Simulation summary

Crystal	Symmetry	Case	Method	Atomic volume [Å^3/atom]	measured
ordered Hf0.5Zr0.5O2	P-4m2	+0.8% [110] uniaxial strain	PET-OMat-S+D3(BJ) (machine-learned potential)	11.2	-
ordered Ge0.25Si0.75O2	C2/m	-3% (100) biaxial strain	PBE	8.2	-
ordered Ga0.4In0.6As	R3m	-	PBEsol	26.0	-
In2S3	P61	-	PET-MAD-S 1.6 (machine-learned potential)	26.3	In2S3 (R-3c): volume = 21.83 Å³/atom (diffraction)
AgCl3Li2	Immm	+1.6% (100) biaxial strain	MACE-MPA-0+D3(BJ) (machine-learned potential)	18.5	-
tantalum monosulfide	P-6m2	-	r²SCAN	15.4	-
pyrite platinum diphosphide	-	+1.5% (001) biaxial strain	r²SCAN	16.0	unstrained PtP2 (Pa-3): volume = 15.40 Å³/atom (diffraction)
Al2BaO6Zr	R32	external pressure of 4.5 GPa	PET-OMAD-S (machine-learned potential)	10.5	-
vacancy-ordered double perovskite rubidium hexachlorostannate(IV)	-	-	r²SCAN	29.0	volume = 28.94 Å³/atom (diffraction)
CdI2-type hafnium disulphide	-	-	LDA	20.7	-
cobalt monotelluride	P63/mmc	+1.5% (0001) biaxial strain	r²SCAN+SOC	17.6	-
ordered Ba0.5Sr0.5HfO3	Fm-3m	-	r²SCAN	14.3	-